HSE06 run on CuGdO2 (P63/mmc, no. 194), (0001)-plane biaxial strain: -3%, cell clamped out of plane finished: largest atomic spin magnetic moment = 6.921 Bohr magnetons, energy difference ΔE with respect to the unstrained lattice = 24.11 meV per atom, half-trace of the in-plane stress tensor (compression negative) = -8.507 GPa
HSE06 run on AgBaLiSe4V (I-4, no. 82) finished: largest atomic spin magnetic moment = 1.098 Bohr magnetons
PBEsol run on Cr4MgMnSe8 (F-43m, no. 216) finished: largest atomic spin magnetic moment = 4.121 Bohr magnetons, hole effective mass (harmonic mean over directions) = 2.611 mₑ
r²SCAN run on Ca5VO6 (C2/m), +1% uniaxial strain along [010] (remark: not the ground state) finished: largest atomic spin magnetic moment = 2.409 Bohr magnetons, energy difference ΔE with respect to the unstrained lattice = 0.800 meV per atom, uniaxial stress σ (positive in tension) = 1.966 GPa
TASK run on wolframite-type nickel(II) molybdate (P2/c, no. 13), (001) biaxial strain, ε = -3% (remark: not the ground state) finished: largest atomic spin magnetic moment = 1.662 Bohr magnetons [experiment: unstrained NiMoO4 (C2/m): ordered moment = 1.62 μB (for Ni, 1.5 K, neutron powder diffraction)]
r2SCAN+D3(BJ) run on Re3S3SeTe2 (Cm, no. 8) finished: largest atomic spin magnetic moment = 0.472 Bohr magnetons
HSE06 run on F6FeInSr (P3m1, no. 156), using the BaInFeF6 cell parameters finished: largest atomic spin magnetic moment = 4.252 Bohr magnetons
HSE06 run on Fe2Sb2O7 (C2/m), on the lattice of Fe2As2O7 (remark: doubtful: it relaxed to a cell whose proportions differ from the given one's by over 8%) finished: largest atomic spin magnetic moment = 3.515 Bohr magnetons
r²SCAN run on MgMnO6Te (P312, no. 149) (remark: not the ground state) finished: largest atomic spin magnetic moment = 2.611 Bohr magnetons
HSE06 run on Br5CaClV (P1, no. 1) finished: largest atomic spin magnetic moment = 1.055 Bohr magnetons
HSE06 run on TaMnCrS6 (Cm) finished: largest atomic spin magnetic moment = 3.433 Bohr magnetons
LDA+U run on Cs2CoCl5F (I4mm) finished: largest atomic spin magnetic moment = 2.533 Bohr magnetons
PBEsol+SOC run on PtPO2F6 (Cmmm) finished: largest atomic spin magnetic moment = 0.355 Bohr magnetons, maximum magnitude of the site-projected orbital moment = 0.357 Bohr magnetons
r²SCAN run on F6PdRu (R-3, no. 148), (0001)-plane biaxial strain: +1%, cell clamped out of plane finished: largest atomic spin magnetic moment = 1.408 Bohr magnetons, half-trace of the in-plane stress tensor (compression negative) = 0.711 GPa
PBEsol+SOC run on CoFe3Mn2 (P4/mmm, no. 123) (remark: doubtful) finished: largest atomic spin magnetic moment = 1.596 Bohr magnetons, maximum magnitude of the site-projected orbital moment = 0.041 Bohr magnetons
HSE06 run on GdKTe2 (R-3m, no. 166), +1.6% axial strain along [0001] at fixed cross-section finished: largest atomic spin magnetic moment = 7.070 Bohr magnetons, energy difference ΔE with respect to the unstrained lattice = 1.272 meV per atom, uniaxial stress σ (positive in tension) = 0.693 GPa